* TaRh$_{3}$ [No. 194]: vdW-DF3-opt1 atomic volume 14.4 Å3/atom [experiment: TaRh3 (Pm-3m): volume = 14.38 Å³/atom (diffraction)]
* CdO [R3m]: PBEsol lowest ω$_{opt}$(Γ) (< 0 if imaginary) 36.66 cm⁻¹
* La$_{2}$InCu [No. 225]: r2SCAN near-Fermi-level density of states (DOS, window half-width ≈ 0.2 eV) 0.927 states/eV per atom, average Fermi velocity 2.420 10⁵ m/s
* LiCdAs [No. 186]: PET-MAD-S 1.6 (machine-learned potential) elastic modulus C$_{44}$ 21.38 GPa, VRH Poisson's ratio 0.256, polycrystalline longitudinal sound velocity 3.989 km/s, transverse wave speed c$_{T}$ in a polycrystalline solid 2.283 km/s, elastic Debye temperature θ$_{D}$ 275.6 K
* NbRhNi [No. 194]: WC near-Fermi-level density of states (DOS, window half-width ≈ 0.2 eV) 0.574 states/eV per atom
* Hf6TaNbAl4 [C2/m]: r²SCAN+SOC (remark: doubtful: it includes the strain energy of another functional's geometry) E$_{form}$ -0.31 eV/atom
* LaGa$_{2}$ [No. 191]: PET-OMat-S (machine-learned potential) atomic volume 24.1 Å3/atom [experiment: volume = 23.72 Å³/atom (293 K, diffraction)]
* ScAl$_{2}$N$_{3}$ [No. 156]: r2SCAN cell parameter a 3.195 Å, c-axis lattice parameter 7.968 Å, D$_{calc}$ 3.323 g cm⁻³, mean nearest-neighbour distance 1.922 Å, minimum distance from N to its nearest neighbors 1.886 Å, longest N–X distance (X = first-shell neighbor) 2.147 Å
* β-MoGe$_{2}$, -3.6% strain along [100], no Poisson relaxation: r2SCAN lowest ω$_{opt}$(Γ) (< 0 if imaginary) 200.5 cm⁻¹
* MgMn2Zn4O7 [R3m]: SOGGA (remark: not the ground state) net magnetic moment μ 0.71 Bohr magnetons per atom
* Fe9Al2Zn [P-3m1]: MACE-MPA-0 (machine-learned potential) E$_{form}$ -0.10 eV/atom
* Mg3Zn2Te5 [I-4m2], on the lattice of Cd3Zn2Te5: HSE06 calculated lowest direct bandgap 2.485 eV
* SrMg2Ag3 [P6/mmm]: r²SCAN+SOC atomic volume 22.8 Å3/atom
* Sc$_{4}$S$_{2}$TeSeH$_{4}$ [No. 12]: r2SCAN harmonic average of the effective mass of holes over crystal directions 0.201 m₀
* CaSnP2O8 [C2/m]: PBEsol+D3(BJ) (remark: doubtful: it includes the strain energy of another functional's geometry) E$_{form}$ -2.41 eV/atom
* Ag$_{2}$HgBr$_{2}$I$_{2}$ [No. 1], biaxially strained by -0.75% in the (010) plane: r2SCAN (remark: without LO-TO splitting) ω$_{max}$(Γ) 143 cm⁻¹
* NaBTiO$_{4}$ [No. 82]: PBEsol (remark: without LO-TO splitting) ω$_{max}$(Γ) 963 cm⁻¹
* MgScCu$_{2}$ [No. 225], biaxially strained by -1% in the (111) plane: PBEsol lowest ω$_{opt}$(Γ) (< 0 if imaginary) 96.25 cm⁻¹
* SrMgS$_{2}$O$_{8}$ [No. 148], biaxially strained by +1.5% in the (0001) plane: HSE06 (remark: without LO-TO splitting) ω$_{max}$(Γ) 1201 cm⁻¹
* YHOSe [No. 11], biaxially strained by -3% in the (001) plane: HSE06 cell parameter a 5.527 Å, unit cell dimension b 3.879 Å, c-axis lattice parameter 6.551 Å, D$_{calc}$ 4.741 g cm⁻³, mean nearest-neighbour distance 1.754 Å, minimum distance from Se to its nearest neighbors 2.754 Å
* ErScO2 [R-3m]: HSE06 near-Fermi-level density of states (DOS, window half-width ≈ 0.2 eV) 0.811 states/eV per atom, spin polarization near E$_{F}$ -84.04 %, highest spin moment of any atom 2.674 μ_B
* MoAl$_{2}$ [No. 59], in the TiAl$_{2}$ lattice: optPBE-vdW near-Fermi-level density of states (DOS, window half-width ≈ 0.2 eV) 0.619 states/eV per atom
* Mg$_{2}$Cd$_{3}$Te$_{5}$ [No. 166]: PBEsol near-Fermi-level density of states (DOS, window half-width ≈ 0.2 eV) 0.323 states/eV per atom
* AlGaP2 [P-4m2], 1 + 1 superlattice: PBEsol atomic volume 20.3 Å3/atom